{"formula": "LuAu2In2", "sg": "I4/mmm", "xc": "PBEsol", "remark": "doubtful", "density of states within about 0.2 eV of the Fermi level [states/eV per atom]": 0.434}
{"formula": "GaInHgTe₄", "sg": "I-4, tetragonal", "xc": "PBEsol", "energy of formation [eV per atom]": -0.27}
{"formula": "Pd3Zn", "sg": "Pm-3m", "xc": "PET-MAD-S 1.6 (machine-learned potential)", "lowest optical phonon at the zone centre (negative if imaginary) [cm⁻¹]": 135.9}
{"formula": "ZrNbN", "sg": "P4/nmm, tetragonal", "xc": "SevenNet-l3i5 (machine-learned potential)", "lowest optical phonon at the zone centre (negative if imaginary) [cm⁻¹]": 88.15}
{"formula": "MnFe2Ge", "sg": "Fm-3m", "xc": "HLE17", "density of states within about 0.2 eV of the Fermi level [states/eV per atom]": 1.182, "mean Fermi velocity [10⁵ m/s]": 2.460, "spin polarisation near the Fermi level [%]": -65.71, "largest spin moment on one atom [μB]": 3.091}
{"formula": "L12 FePt3", "sg": "Pm-3m", "case": "+1.5% uniaxial strain along [110]", "lab value": "unstrained FePt3 (Pm-3m): volume = 14.42 Å³/atom (diffraction)", "xc": "MEAM (force field)", "remark": "not the ground state", "volume [Å³ per atom]": 14.3}
{"formula": "CuPdRhZr", "sg": "Pmmm, orthorhombic", "xc": "vdW-DF3-opt1", "density of states within about 0.2 eV of the Fermi level [states/eV per atom]": 0.211, "mean Fermi velocity [10⁵ m/s]": 4.004}
{"formula": "Al₄NSb₃", "sg": "I-42m, tetragonal", "case": "uniaxial [110] strain of +3%", "xc": "LDA", "density of states within about 0.2 eV of the Fermi level [states/eV per atom]": 0.090}
{"formula": "GaTi₄Si", "sg": "I422, tetragonal", "xc": "BEEF-vdW", "energy of formation [eV per atom]": -0.47}
{"formula": "Cd₂Li₂Cs₂Se₃S", "sg": "C2, monoclinic", "xc": "r2SCAN", "static permittivity": 9.8}
{"formula": "Sn₅ZrN₈", "sg": "R-3m, rhombohedral", "xc": "PBEsol", "elastic Debye temperature [K]": 502.9}
{"formula": "Al₃Ga₂PdMg₃", "sg": "P-62m, hexagonal", "xc": "SevenNet-0 (machine-learned potential)", "remark": "without LO-TO splitting", "top optical phonon [cm⁻¹]": 266}
{"formula": "AlLi₂O₂F", "sg": "P-3m1, trigonal", "xc": "LDA", "energy of formation [eV per atom]": -3.07}
{"formula": "PdSe₂Br₆", "sg": "P-1, triclinic", "xc": "r²SCAN+D3(BJ)", "calculated band gap [eV]": 1.46}
{"formula": "Li2O", "sg": "P42/mnm", "case": "-1.2% biaxial strain in the (110) plane", "lab value": "unstrained Li2O (Fm-3m): electronic permittivity = 2.68 (infrared reflectivity); unstrained Li2O (cubic, Fm-3m): refractive index = 1.644 (at 589 nm, 298 K)", "xc": "r2SCAN", "lowest optical phonon at the zone centre (negative if imaginary) [cm⁻¹]": 143.9, "mean electronic relative permittivity": 2.811, "long-wavelength refractive index (mean over directions)": 1.677}
{"formula": "NaI₂", "sg": "C2/m, monoclinic", "xc": "vdW-DF2", "volume [Å³ per atom]": 41.5}
{"formula": "MgCa₅", "sg": "P-6m2, hexagonal", "xc": "PET-OMAD-S (machine-learned potential)", "volume [Å³ per atom]": 37.7}
{"formula": "Pt₂YLa", "sg": "Amm2, orthorhombic", "xc": "r2SCAN", "longest distance from Y to its first shell of neighbours [Å]": 3.089}
{"formula": "Zn₄CdMgO₆", "sg": "P3m1, trigonal", "xc": "r²SCAN+D3(BJ)", "calculated band gap [eV]": 0.74}
{"formula": "Al₂ZrSr₂BaO₉", "sg": "P-3m1, trigonal", "case": "-1% biaxial strain parallel to (0001)", "xc": "PET-OMat-S (machine-learned potential)", "lowest optical phonon at the zone centre (negative if imaginary) [cm⁻¹]": 97.84}
{"formula": "La2MnCo3Ge4", "sg": "C222", "xc": "PBEsol", "remark": "doubtful", "volume [Å³ per atom]": 16.8}
{"formula": "AgTi₃N", "sg": "P6₃/mmc, hexagonal", "xc": "PET-OMat-S (machine-learned potential)", "bulk modulus [GPa]": 134}
{"formula": "VNbO₅", "sg": "Pmn2₁, orthorhombic", "case": "under biaxial strain of +2.4% in the (001) plane, other dimensions fixed", "xc": "r2SCAN", "remark": "without LO-TO splitting", "top optical phonon [cm⁻¹]": 998}
{"formula": "Al₂RuTi", "sg": "F-43m, cubic", "xc": "r2SCAN", "lattice constant a [Å]": 6.117, "density [g/cm³]": 5.887, "mean distance to the nearest neighbour [Å]": 2.649, "shortest distance from Ru to its first shell of neighbours [Å]": 2.649, "longest distance from Ru to its first shell of neighbours [Å]": 2.649}